First-principles data

[r²SCAN+rVV10] orthorhombic strontium zinc oxide (Pnma): V/N = 13.6 Å³ per atom [measured: volume 13.90 Å³/atom (diffraction)]
[r²SCAN+U] monoclinic KNiO₂ (C2/m) (remark: the magnetic order is undecided): FM stabilisation energy against the most favourable competing order = 0.0 meV per magnetic atom
[the Bethe-Salpeter equation (on r²SCAN's bands)] GaBCH3F3 (P-3m1), gap: G0W0: Bethe-Salpeter binding energy Eb of the first singlet exciton = 1.899 eV, E(first bright exciton) − E(S1) = 222 meV, energy difference ΔE between the first non-dark singlet state and the lowest singlet state = 222 meV, total oscillator strength of the lowest bright exciton = 4.95 per nm³, lowest bright exciton oscillator strength for optimally polarised light = 7.4 per nm³, exciton singlet–triplet splitting = 2161.9 meV
[HSE06 without spin-orbit coupling, at 300 K] cubic PtGeS (P2₁3), carriers: electrons: electron density-of-states effective mass (HSE06 without spin-orbit coupling) = 4.75 m_e
[r²SCANh] monoclinic Li₄CaSn₂Ge₂Te₇ (C2/m): total magnetic moment per atom = 0.00 μ_B/atom
[r²SCAN+U] rhombohedral Mg₄MnO₅ (R-3m): total magnetic moment per atom = 0.00 μ_B/atom
[r²SCAN+rVV10] BaMg2Bi2 (P-3m1), temperature: 300: LTC in the direction of easiest heat flow at 300 K from the phonon Boltzmann equation at the r2SCAN level = 7.39 W/m-K, κL (avg., isotopically pure, 300 K, r2SCAN-BTE) = 7.26 W/m-K, four-phonon scattering rate of heat-carrying phonons normalized to their total rate at 300 K (Boltzmann equation, r2SCAN functional) = 20.0 %, phonon mean free path at 50% cumulative lattice thermal conductivity at 300 K (BTE, r2SCAN) = 45.9 nm, lattice thermal conductivity κa at 300 K from r2SCAN BTE calculations = 7.39 W/m-K, lattice thermal conductivity along the b axis at 300 K (BTE, r2SCAN) = 7.39 W/m-K
[r²SCAN+D4] orthorhombic Hg₂Se (Cmcm): mass per unit volume = 9.60 g/cc, E_compound − E_competing phases = 45 meV atom⁻¹